Pd<sub>3</sub>RuGe<sub>4</sub> in Pm, #6, +3% (001) biaxial strain
functional: LDA
density of states within about 0.2 eV of the Fermi energy: 0.435 states/eV per atom

W<sub>4</sub>SiC in P4/mcc, #124
functional: r2SCAN
density: 16.26 g cm⁻³
average distance from each atom to its closest neighbor: 2.347 angstrom
cell length a: 5.608 angstrom
cell length c: 5.036 angstrom
Si-site bond length averaged over the 6 nearest neighbours: 2.541 angstrom

NiSrF<sub>6</sub> in R-3, #148
functional: PBEsol
computed E<sub>g</sub> (direct): 1.585 eV

Hg<sub>5</sub>Pb<sub>3</sub>S<sub>7</sub>Se in P3m1, #156
functional: PET-OMat-S (machine-learned potential)
remark: without LO-TO splitting
highest phonon wavenumber at q = 0 (without LO–TO splitting): 249 cm⁻¹

InZn<sub>2</sub>FeN in P4/mmm, #123
functional: PBEsol+DMFT
remark: not the ground state
maximum long-time d-shell magnetic moment in the paramagnetic phase: 1.158 μ_B
max. d-shell μ<sub>inst</sub>: 2.106 μ_B
quasi-particle mass in units of the bare band mass: 2.160

HfWV2C4 in C2/m
functional: RPA@r²SCAN
E<sub>f</sub>: -0.45 eV per atom

EuMgBi2 in I4/mmm
functional: HSE06
magnetization M: 1.75 μB/atom

Au<sub>4</sub>B in R-3m, #166
functional: r2SCAN
density of states within about 0.2 eV of the Fermi energy: 0.328 states/eV per atom

GaInN<sub>2</sub> in P-3m1, #164
functional: HSE06
computed E<sub>g</sub> (direct): 1.674 eV
median of the optical transition energies: 6.849 eV
observed: In0.5Ga0.5N (alloy, wurtzite, P63mc): band gap 1.75 eV (film, 295 K, optical absorption)

SnIBr<sub>2</sub> in C2/m, #12, -2% (001) biaxial strain
functional: rev-vdW-DF2
atomic volume: 40.9 Å^3/atom

NpF3 in P63/mmc
functional: SevenNet-0 (machine-learned potential)
second-order elastic constant C<sub>44</sub>: 19.05 GPa
Voigt-Reuss-Hill Poisson ratio ν<sub>VRH</sub>: 0.424

In<sub>5</sub>PSb<sub>4</sub> in R3m, #160
functional: revTPSS
density of states within about 0.2 eV of the Fermi energy: 0.044 states/eV per atom